{"compound": "SrLaGa8", "space_group": "C2/m, monoclinic", "system": "+1.5% biaxial strain in the (001) plane, other dimensions held", "method": "GGA-PBEsol", "D(E) averaged from about 0.2 eV below to about 0.2 eV above EF [states/eV per atom]": 0.328, "E_strained − E_unstrained [meV atom⁻¹]": 4.126, "average in-plane stress (tensile positive) [GPa]": 2.065}
{"compound": "Sn7S2Se2Te3", "space_group": "R-3m, rhombohedral", "method": "MACE-MPA-0 (machine-learned potential)", "lowest zone-centre optic mode frequency (negative when imaginary) [1/cm]": -49.95}
{"compound": "Mn5Pb2Al", "space_group": "I4/mmm", "method": "HSE03", "remark": "doubtful: it relaxed to a cell whose proportions differ from the given one's by over 8%", "computed band gap [eV]": 0.0}
{"compound": "Ti2Al3Co3", "space_group": "R-3m, rhombohedral", "method": "PET-OMat-S (machine-learned potential)", "Hill-averaged shear modulus GH [GPa]": 76.94, "E_Hill [GPa]": 194.8, "elastic modulus C11 [GPa]": 255.3, "elastic modulus C12 [GPa]": 74.25, "elastic modulus C13 [GPa]": 82.10, "elastic modulus C33 [GPa]": 260.1}
{"compound": "ordered RhIn0.25Al0.75", "space_group": "P4/mmm, tetragonal", "system": "-3% biaxial strain in the (001) plane", "method": "r2SCAN meta-GGA", "lattice strain perpendicular to the (001) planes [%]": 4.528}
{"compound": "orthorhombic iodine", "space_group": "Cmce, orthorhombic", "method": "vdW-DF-cx", "mean atomic volume [Å³ per atom]": 39, "expt.": "volume 42.63 Å³/atom (diffraction)"}
{"compound": "CoSc2O", "space_group": "R-3m, rhombohedral", "system": "-2% uniaxial strain along [0001]", "method": "DFT-LDA", "D(E) averaged from about 0.2 eV below to about 0.2 eV above EF [states/eV per atom]": 0.678, "average Fermi velocity [10⁵ m/s]": 3.205}
{"compound": "NaF5", "space_group": "I41/amd", "system": "at 10 GPa", "method": "GGA-PBEsol", "onset of the high-absorption region (α ≥ 10/μm) [eV]": 1.057, "reflectance (589 nm) [%]": 69.92, "refractive index at 589 nm": 1.012, "absorption index k at 589 nm": 3.067, "refractive index at 193 nm": 0.666, "absorption index k at 193 nm": 0.093}
{"compound": "Na2Se5", "space_group": "C2/m, monoclinic", "system": "+0.75% shear strain between [001] and [010]", "method": "HSE03", "computed minimum direct band gap [eV]": 1.404, "median of the optical transition energies [eV]": 3.192}
{"compound": "SnGe4C", "space_group": "Cm, monoclinic", "system": "-1.5% uniaxial strain along [001]", "method": "MS0", "D(E) averaged from about 0.2 eV below to about 0.2 eV above EF [states/eV per atom]": 0.091}
{"compound": "AgCu4Sn", "space_group": "F-43m, cubic", "method": "DFT-LDA", "heat of formation [eV per atom]": 0.0}
{"compound": "β-iron monoboride", "space_group": "Pnma, orthorhombic", "method": "r²SCAN+SOC", "D(E) averaged from about 0.2 eV below to about 0.2 eV above EF [states/eV per atom]": 0.541, "maximum local spin moment [μB]": 2.166, "maximum on-site orbital magnetic moment (absolute value) [μB]": 0.031, "expt.": "ordered moment 1.1 μB (for Fe, 4 K, magnetisation)"}
{"compound": "C4H12Br4FeAs", "space_group": "F-43m, cubic", "system": "+3% shear strain between [001] and [110]", "method": "r²SCAN+rVV10", "hole conductivity effective mass (directional harmonic mean) [mₑ]": 1.284, "maximum local spin moment [μB]": 3.860}
{"compound": "MgCu2F12", "space_group": "P-4m2", "method": "optB88-vdW", "remark": "doubtful: the gap is so narrow that the bands may be inverted", "electron effective mass m* [mₑ]": 0.90}
{"compound": "R-niobium pentoxide", "system": "-2% biaxial strain in the (010) plane", "method": "LAK", "electron effective mass m* [mₑ]": 0.62, "expt.": "Nb2O5 (α): electron mass 4 m_e (oxygen-deficient, n-type, Seebeck effect)"}
{"compound": "MnRhCoGe", "space_group": "F-43m, cubic", "method": "DFT-LDA", "heat of formation [eV per atom]": -0.2}
{"compound": "tantalum pentoxide", "space_group": "Pbam, orthorhombic", "system": "+2% uniaxial strain along [100], other dimensions held", "method": "HSE06@PBE", "computed minimum direct band gap [eV]": 4.867, "expt.": "unstrained Ta2O5 (Amm2): band gap 4.0 eV (powder, diffuse reflectance)"}
{"compound": "Ru7RhNi2", "space_group": "P3m1, trigonal", "method": "DFT-LDA", "computed band gap [eV]": 0.0}
{"compound": "C5H4O3", "space_group": "P2_1/c, monoclinic", "system": "at 2 GPa", "method": "HSE06+D3", "lattice parameter along the a axis [Å]": 4.939, "cell parameter along the b axis [Å]": 5.647, "c-axis length [Å]": 15.19, "mass density [g/cm3]": 1.760, "average nearest-neighbor distance ⟨dNN⟩ [Å]": 1.138, "shortest center-to-vertex distance in the C coordination polyhedron [Å]": 1.073, "expt.": "C5H4O3 (P21/c): a = 5.108, b = 5.854, c = 16.014 Å (120 K, X-ray diffraction, on the paper's own axes)"}
{"compound": "Fe2In", "space_group": "P-3m1, trigonal", "method": "PET-OMat-S (machine-learned potential)", "compression modulus [GPa]": 118}
{"compound": "Ag2MnF6", "space_group": "C2/m, monoclinic", "method": "MGGAC", "maximum local spin moment [μB]": 2.893}
{"compound": "Nb2WMoO8", "space_group": "Cmmm", "method": "GGA-PBEsol", "remark": "doubtful", "mean atomic volume [Å³ per atom]": 11}
{"compound": "CSe2", "space_group": "P42/mnm", "system": "at 0.5 GPa, started as P41212", "method": "evGW0@r²SCAN", "computed band gap [eV]": 4.4}
{"compound": "Ba2Ru3O8", "space_group": "C2/m, monoclinic", "method": "MS-B86bl", "remark": "doubtful: it includes the strain energy of another functional's geometry", "heat of formation [eV per atom]": -1.4}